DFT results

Nb₁₂N₁₃ (space group P6₃/m) was studied in DFT (r2SCAN) (remark: the magnetic order is undecided), where its highest magnetic moment on any atom equals 0.07 Bohr magnetons, its saturation magnetic polarisation Js equals 0.04 T, its magnitude of the spin polarization at the Fermi level equals 2 % and its magnetic energy difference ΔE = E_other − EFM (lowest-energy other order) equals 0.0 meV per magnetic atom.
CaY₂Co₂Si₃O₁₂ (space group I4₁/acd) was studied in r²SCAN+U (remark: the magnetic order is undecided), where its highest magnetic moment on any atom equals 2.63 Bohr magnetons, its saturation magnetic polarisation Js equals 0.00 T and its magnetic energy difference ΔE = E_other − EFM (lowest-energy other order) equals -1 meV per magnetic atom.
europium orthoborate (EuBO₃) (space group R3̄c) was studied in DFT (r2SCAN), where its highest magnetic moment on any atom equals 5.98 Bohr magnetons, its saturation magnetic polarisation Js equals 1.11 T and its magnetic energy difference ΔE = E_other − EFM (lowest-energy other order) equals 3 meV per magnetic atom.
Mn₅Sc₃Ti₄O₁₆ (space group P1) was studied in r²SCAN+U, where its highest magnetic moment on any atom equals 4.17 Bohr magnetons, its saturation magnetic polarisation Js equals 0.42 T and its magnetic energy difference ΔE = E_other − EFM (lowest-energy other order) equals -22 meV per magnetic atom.
La₂CoHfO₆ (space group P2₁/c) was studied in r²SCAN+U, where its highest magnetic moment on any atom equals 2.63 Bohr magnetons, its saturation magnetic polarisation Js equals 0.00 T and its magnetic energy difference ΔE = E_other − EFM (lowest-energy other order) equals -2 meV per magnetic atom.
Within r²SCAN+rVV10, GdAg₁₁AlAs₃Se₁₆ (space group Pm) (remark: the magnetic order is undecided) is found to have a highest magnetic moment on any atom of 6.99 Bohr magnetons, a saturation magnetic polarisation Js of 0.10 T and a magnetic energy difference ΔE = E_other − EFM (lowest-energy other order) of -2 meV per magnetic atom.
Ti₃CuC₂ MAX phase was studied in DFT (r2SCAN) (remark: the magnetic order is undecided), where its highest magnetic moment on any atom equals 0.10 Bohr magnetons, its saturation magnetic polarisation Js equals 0.10 T, its magnitude of the spin polarization at the Fermi level equals 36 % and its magnetic energy difference ΔE = E_other − EFM (lowest-energy other order) equals 3 meV per magnetic atom.
In the lab, BaNi2V2O8 (R-3) shows an ordered moment of 1.55 μB (for Ni, 8 K, neutron powder diffraction). Within r²SCAN+U, barium nickel vanadate (BaNi₂V₂O₈) (space group R3̄) is found to have a highest magnetic moment on any atom of 1.68 Bohr magnetons, a saturation magnetic polarisation Js of 0.00 T and a magnetic energy difference ΔE = E_other − EFM (lowest-energy other order) of -24 meV per magnetic atom.